First-principles data

## potassium zinc fluoride K$_{3}$ZnF$_{6}$ in P-1, triclinic, +3% biaxial strain in the (001) plane
SOGGA results
volume: 16.5 A^3/atom

## SiO$_{2}$ in P1, triclinic
r2SCAN results
volume: 17.1 A^3/atom
experimental value: volume 14.74 Å³/atom (diffraction)

## Ca-Cu-Ag-Zn compound CaCu$_{2}$AgZn$_{2}$ in P-3m1, trigonal
HSE06 results
volume: 17.9 A^3/atom

## V3C2 in R-3c
MACE-MPA-0 (machine-learned potential) results
volume: 10.2 A^3/atom

## YMn2Sn2 in No. 139
r2SCAN results
remark: not the ground state
volume: 22.5 A^3/atom

## GaAl$_{3}$In$_{2}$As$_{4}$P$_{2}$ in Cm, monoclinic
r2SCAN results
volume: 23.8 A^3/atom

## V5Pd in Cmmm
vdW-DF results
volume: 14.2 A^3/atom

## Ti-Pt-Pd compound TiPt$_{6}$Pd in P4/mmm, tetragonal, at 10 GPa
EAM (force field) results
volume: 14.7 A^3/atom

## Ag2ZnGeSe4 in I-42m
PBEsol results
volume: 24.2 A^3/atom

## Na2V2Br5Cl in Amm2
PBEsol results
remark: not the ground state; doubtful: two programs disagree under PBEsol
volume: 27.9 A^3/atom

## TiZr3Mo2C3 in P3m1
r2SCAN results
volume: 14.8 A^3/atom

## In$_{4}$PAsSb$_{2}$ in P3m1, trigonal
rev-vdW-DF2 results
volume: 32.2 A^3/atom

## HgRb$_{2}$GeSe$_{4}$ in I-42m, tetragonal
r2SCAN+D3(BJ)-ATM results
volume: 29.4 A^3/atom

## Mo-Ir-Al compound MoIr$_{3}$Al$_{2}$ in P4/mmm, tetragonal
r2SCAN results
volume: 13.8 A^3/atom

## NbOClBr$_{2}$ in C2, monoclinic, -0.8% uniaxial strain along [100]
HSE06+D3(BJ) results
volume: 24.3 A^3/atom

## Zn$_{3}$CaSeTe$_{3}$ in R3m, rhombohedral
LDA results
volume: 28.9 A^3/atom